[PET-OMAD-S (machine-learned potential)] monoclinic Ga3PAsSb in Cm, monoclinic (remark: without LO-TO splitting): maximum zone-center phonon frequency (no LO-TO splitting) = 345 1/cm
[Vashishta (force field)] wurtzite InP in P63mc, hexagonal, +1.5% uniaxial strain along [1-100], other dimensions held (remark: without LO-TO splitting): maximum zone-center phonon frequency (no LO-TO splitting) = 351 1/cm [expt.: unstrained InP (zinc blende (B3), F-43m): highest zone-centre phonon 306.9 cm⁻¹ (confocal micro-Raman)]
[DFT (r2SCAN)] Mg2Ni3Si in R-3m (remark: without LO-TO splitting): maximum zone-center phonon frequency (no LO-TO splitting) = 429 1/cm
[DFT (PBEsol)] tetragonal NaCuC2 in P4/mmm, tetragonal (remark: without LO-TO splitting): maximum zone-center phonon frequency (no LO-TO splitting) = 1967 1/cm
[WC] rhombohedral YAuF6 in R-3, rhombohedral (remark: doubtful: it relaxed to a cell whose proportions differ from the given one's by over 8%; without LO-TO splitting): maximum zone-center phonon frequency (no LO-TO splitting) = 534 1/cm
[MACE-MPA-0 (machine-learned potential)] FeRhPt4 in Amm2, on the lattice of FeRhNi4 (remark: without LO-TO splitting): maximum zone-center phonon frequency (no LO-TO splitting) = 352 1/cm
[DFT (r2SCAN)] L12-ordered CrPt3, +1.5% biaxial strain in the (110) plane (remark: without LO-TO splitting): maximum zone-center phonon frequency (no LO-TO splitting) = 208 1/cm
[hybrid DFT (HSE06)] tetragonal SnCd4Se5 in I-4, tetragonal (remark: without LO-TO splitting): maximum zone-center phonon frequency (no LO-TO splitting) = 178 1/cm